{"formula": "SnSe₂O₆", "sg": "P2₁/c", "case": "-2.4% biaxial strain in the (100) plane", "xc": "SevenNet-l3i5 (machine-learned potential)", "remark": "without LO-TO splitting", "ω_max(Γ) [cm^-1]": 826}
{"formula": "1T-palladium diselenide", "expt.": "PdSe2 (orthorhombic puckered pentagonal layered, Pbca): highest zone-centre phonon = 271.5 cm⁻¹ (300 K, Raman)", "xc": "MACE-MPA-0 (machine-learned potential)", "remark": "without LO-TO splitting", "ω_max(Γ) [cm^-1]": 192}
{"formula": "PdPtH₆", "sg": "R3̄", "case": "+0.8% biaxial strain in the (10-10) plane", "xc": "DFT (r2SCAN)", "remark": "without LO-TO splitting", "ω_max(Γ) [cm^-1]": 2071}
{"formula": "rutile tin(IV) oxide", "sg": "P4₂/mnm", "case": "+1.2% shear strain between [001] and [110]", "expt.": "unstrained SnO2 (rutile, P42/mnm): highest zone-centre phonon = 776 cm⁻¹ (single crystal, B2g, Raman)", "xc": "DFT (PBEsol)", "remark": "without LO-TO splitting", "ω_max(Γ) [cm^-1]": 733}
{"formula": "Mg₅Co", "sg": "P4/mmm", "xc": "DFT (PBEsol)", "remark": "without LO-TO splitting", "ω_max(Γ) [cm^-1]": 314}
{"formula": "Cs2MgH4", "sg": "I4/mmm", "case": "-0.8% uniaxial strain along [100]", "xc": "hybrid DFT (HSE06)", "remark": "without LO-TO splitting", "ω_max(Γ) [cm^-1]": 1034}
{"formula": "BaSrSc₄S₄Se₄", "sg": "C222", "case": "at 4 GPa", "xc": "DFT (r2SCAN)", "remark": "without LO-TO splitting", "ω_max(Γ) [cm^-1]": 406}
{"formula": "ScGe", "sg": "Cmcm", "case": "-0.8% biaxial strain in the (001) plane", "xc": "hybrid DFT (HSE06)", "remark": "without LO-TO splitting", "ω_max(Γ) [cm^-1]": 274}
{"formula": "MoNi2P2", "sg": "P-3m1", "xc": "MACE-MPA-0 (machine-learned potential)", "remark": "without LO-TO splitting", "ω_max(Γ) [cm^-1]": 336}
{"formula": "SrSnSSe", "sg": "Pmm2", "xc": "DFT (PBEsol)", "remark": "without LO-TO splitting", "ω_max(Γ) [cm^-1]": 215}
{"formula": "Nb₂Pd", "sg": "I4/mcm", "case": "-0.8% biaxial strain in the (001) plane", "xc": "hybrid DFT (HSE06)", "remark": "without LO-TO splitting", "ω_max(Γ) [cm^-1]": 310}
{"formula": "Y2LuAlO6", "sg": "R-3", "case": "-1% biaxial strain in the (10-10) plane", "xc": "DFT (PBEsol)", "remark": "without LO-TO splitting", "ω_max(Γ) [cm^-1]": 694}
{"formula": "BaMgAsBr", "sg": "P4/nmm", "xc": "vdW-DF", "remark": "without LO-TO splitting", "ω_max(Γ) [cm^-1]": 262}
{"formula": "Mg2CdZnSe4", "sg": "P-4m2", "xc": "DFT (r2SCAN)", "remark": "without LO-TO splitting", "ω_max(Γ) [cm^-1]": 333}
{"formula": "L21 ScCu₂In", "xc": "DFT (PBEsol)", "remark": "without LO-TO splitting", "ω_max(Γ) [cm^-1]": 236}
{"formula": "LaYMn₂Ru₂P₄", "sg": "C222", "xc": "MACE-MPA-0 (machine-learned potential)", "remark": "without LO-TO splitting", "ω_max(Γ) [cm^-1]": 334}
{"formula": "CaPdCuGa", "sg": "R3m", "xc": "DFT (PBEsol)", "remark": "without LO-TO splitting", "ω_max(Γ) [cm^-1]": 229}
{"formula": "Au₂N₂C₂SO", "sg": "Pm", "case": "+3% biaxial strain in the (001) plane, other dimensions held", "xc": "PET-OMat-S+D3(BJ) (machine-learned potential)", "remark": "without LO-TO splitting", "ω_max(Γ) [cm^-1]": 2226}
{"formula": "CaPb2Br6", "sg": "R-3m", "xc": "optB88-vdW", "remark": "without LO-TO splitting", "ω_max(Γ) [cm^-1]": 212}
{"formula": "TiRhCu₂", "sg": "I4/mmm", "xc": "PET-OMAD-S (machine-learned potential)", "remark": "without LO-TO splitting", "ω_max(Γ) [cm^-1]": 252}
{"formula": "Al2SeSTe", "sg": "Cc", "case": "on the lattice of Ga2SeSTe", "xc": "DFT (PBEsol)", "remark": "without LO-TO splitting", "ω_max(Γ) [cm^-1]": 453}
{"formula": "CaCdSe₂", "sg": "P4/mmm", "xc": "DFT (PBEsol)", "remark": "without LO-TO splitting", "ω_max(Γ) [cm^-1]": 218}
{"formula": "BeHg₄Se₅", "sg": "I4̄", "case": "-2% biaxial strain in the (001) plane", "xc": "vdW-DF2", "remark": "without LO-TO splitting", "ω_max(Γ) [cm^-1]": 377}
{"formula": "tantalum diarsenide", "sg": "P6₄22", "expt.": "TaAs2 (C2/m): highest zone-centre phonon = 286 cm⁻¹ (by Raman scattering, on a single crystal)", "xc": "DFT (PBEsol)", "remark": "without LO-TO splitting", "ω_max(Γ) [cm^-1]": 214}
{"formula": "InGeSb", "sg": "P6₃mc", "case": "on the lattice of InSnSb", "xc": "PET-MAD-S 1.6 (machine-learned potential)", "remark": "without LO-TO splitting", "ω_max(Γ) [cm^-1]": 162}
{"formula": "Cs4RbCuO2Te", "sg": "P4/mmm", "case": "on the lattice of Cs4RbCuO2Se", "xc": "DFT (r2SCAN)", "remark": "without LO-TO splitting", "ω_max(Γ) [cm^-1]": 627}
{"formula": "potassium iodate", "sg": "Pmn2₁", "xc": "DFT (PBEsol)", "remark": "without LO-TO splitting", "ω_max(Γ) [cm^-1]": 763}
{"formula": "Ti₂FeCoAl₈", "sg": "I4/mmm", "xc": "DFT (PBEsol)", "remark": "without LO-TO splitting", "ω_max(Γ) [cm^-1]": 416}
{"formula": "Ta₂TiN₃", "sg": "Amm2", "xc": "SevenNet-0 (machine-learned potential)", "remark": "without LO-TO splitting", "ω_max(Γ) [cm^-1]": 572}
{"formula": "RbK2InCl4", "sg": "P2/m", "case": "-1.5% biaxial strain in the (001) plane", "xc": "DFT (r2SCAN)", "remark": "without LO-TO splitting", "ω_max(Γ) [cm^-1]": 153}
{"formula": "wurtzite ZnSe", "sg": "P63mc", "case": "at 1 GPa", "expt.": "ZnSe (zinc blende, F-43m) at ambient pressure: highest zone-centre phonon = 205 cm⁻¹ (powder, 300 K, Raman scattering)", "xc": "DFT (PBEsol)", "remark": "without LO-TO splitting", "ω_max(Γ) [cm^-1]": 220}
{"formula": "Ga₄Sn", "sg": "C2/m", "xc": "PET-OMat-S (machine-learned potential)", "remark": "doubtful: it relaxed to a cell whose proportions differ from the given one's by over 8%; without LO-TO splitting", "ω_max(Γ) [cm^-1]": 171}